Compound & Space group & System & Theory & Result & lab value \\
\hline
Zn2WO4 & C2/c & - & HSE06 & formation enthalpy -1.6 eV/atom & - \\
TaPt2S3Se3 & Cm & ε_biax = +3.6% in the (100) plane & rev-vdW-DF2 & electronic density of states near the Fermi level (within about 0.2 eV) 0.513 states/eV per atom; energy difference ΔE with respect to the unstrained lattice 11.62 meV atom⁻¹; mean in-plane normal stress in the tension-positive convention 2.401 GPa & - \\
Sc5C3N & P63mc & - & PBEsol & C44 36.72 GPa; Poisson's ratio (Voigt–Reuss–Hill average) 0.374; longitudinal wave speed cL in a polycrystal 7.165 km/s; polycrystalline transverse sound velocity 3.212 km/s; elastic Debye temperature θD 435.0 K & - \\
CuSnZn2O4 & Imm2 & at 2 GPa & rev-vdW-DF2 & longest O–neighbour distance in the first coordination sphere 2.209 Å; relative volume change -8.652 % & - \\
Pd2Ga & I4/mcm & - & PET-MAD-S 1.6 (machine-learned potential) & formation enthalpy -0.5 eV/atom & Pd2Ga (Pnma): formation enthalpy = -193.2 kJ/mol (powder, direct synthesis calorimetry) \\
Hf2Ni2AlAs & I-42d & under uniaxial strain of -1% in the [001] direction & HSE06 & volume 17 Å³ per atom & - \\
Pt2Ni3B2 & C2/m & - & PBEsol & volume 10 Å³ per atom & - \\
CsCl-type TiRu & - & under uniaxial strain of -0.75% in the [111] direction & v2-sregTM & calculated bandgap 0.0 eV & unstrained TiRu (B2, Pm-3m): band gap = 0 eV (a metal, no gap) \\